DFT results

We ran GFN1-xTB (tight binding) on orthorhombic ordered Zr0.5Ti0.5S in Pmmn (superlattice, 2/2 stacking) (remark: doubtful: it relaxed to a cell whose proportions differ from the given one's by over 8%) and found that its mean atomic volume is 17 Å^3/atom.

We ran PET-OMat-S (machine-learned potential) on Ir2GaSn in P-6m2 and found that its mean atomic volume is 18 Å^3/atom.

We ran PET-OMat-S (machine-learned potential) on hexagonal Fe4MnCoPt2 in P-6m2 (superlattice, 1/1 stacking) and found that its mean atomic volume is 13 Å^3/atom.

We ran PBEsol on monoclinic AgAuSnO2 in C2/c and found that its mean atomic volume is 16 Å^3/atom.

When monoclinic VAg2 in C2/m is calculated with PET-OMAD-S (machine-learned potential), the mean atomic volume is 16 Å^3/atom.

When tetragonal ordered KBr0.5Cl0.5 in P4/nmm (superlattice, 2/2 stacking) is calculated with PET-OMat-S (machine-learned potential), the mean atomic volume is 35 Å^3/atom.

We ran PET-OMAD-S (machine-learned potential) on cubic Ti6AgAu in Pm-3 (superlattice, 1/1 stacking) and found that its mean atomic volume is 16 Å^3/atom.

We ran HISS on orthorhombic AuCuCoSn in Pmmm and found that its mean atomic volume is 15 Å^3/atom.

When cubic Zr3AlB in Pm-3m is calculated with OFR2, the mean atomic volume is 19 Å^3/atom.

We ran HSE06 on cubic ordered Mg0.75Zn0.25Se in P-43m and found that its mean atomic volume is 25 Å^3/atom.

We ran PET-OMAD-S (machine-learned potential) on tetragonal HfPdRuCu in P4/mmm (superlattice, 2/2 stacking) and found that its mean atomic volume is 15 Å^3/atom.

We ran PET-OMat-S (machine-learned potential) on tetragonal LaYC4 in P4/mmm (superlattice, 1/1 stacking) and found that its mean atomic volume is 16 Å^3/atom.

When monoclinic Ni2GaSnAl in P2/m (superlattice, 1/1 stacking) is calculated with r²SCAN, the mean atomic volume is 15 Å^3/atom.

In the lab, Fe3Pt (Pm-3m) shows a volume of 14.49 Å³/atom (diffraction). We ran PBEsol on Fe3Pt in Pmmn (remark: doubtful) and found that its mean atomic volume is 12 Å^3/atom.

We ran r2SCAN+D3(BJ)-ATM on tetragonal CeSnO4 in P4/mmm (superlattice, 1/1 stacking) and found that its mean atomic volume is 12 Å^3/atom.

We ran PBEsol on tetragonal La2Lu2SiGeO in I4mm (superlattice, 1/1 stacking) and found that its mean atomic volume is 22 Å^3/atom.

We ran PBEsol on orthorhombic MoNi in Pmma and found that its mean atomic volume is 13 Å^3/atom.

We ran PET-OMat-S (machine-learned potential) on orthorhombic MnNiSi in Pnma and found that its mean atomic volume is 12 Å^3/atom.

When monoclinic Mg4Ag6InHg in P2_1/m (superlattice, 2/2 stacking) is calculated with MACE-MPA-0 (machine-learned potential), the mean atomic volume is 19 Å^3/atom.

When MgAsP in C222 (2 + 2 superlattice) is calculated with r²SCAN, the mean atomic volume is 23 Å^3/atom.

In the lab, GeO2 (P42/mnm) shows a volume of 9.26 Å³/atom (diffraction). When tetragonal GeO2 in I4_1/amd is calculated with PBEsol, the mean atomic volume is 11 Å^3/atom.

When Mg4S2SeTe in P-4m2 is calculated with PET-OMat-S (machine-learned potential), the mean atomic volume is 27 Å^3/atom.

When MgZnC in P4/mmm (2 + 2 superlattice) is calculated with TM, the mean atomic volume is 12 Å^3/atom.

We ran rev-vdW-DF2 on HfTiI5Br in Cm (1 + 1 superlattice) and found that its mean atomic volume is 35 Å^3/atom.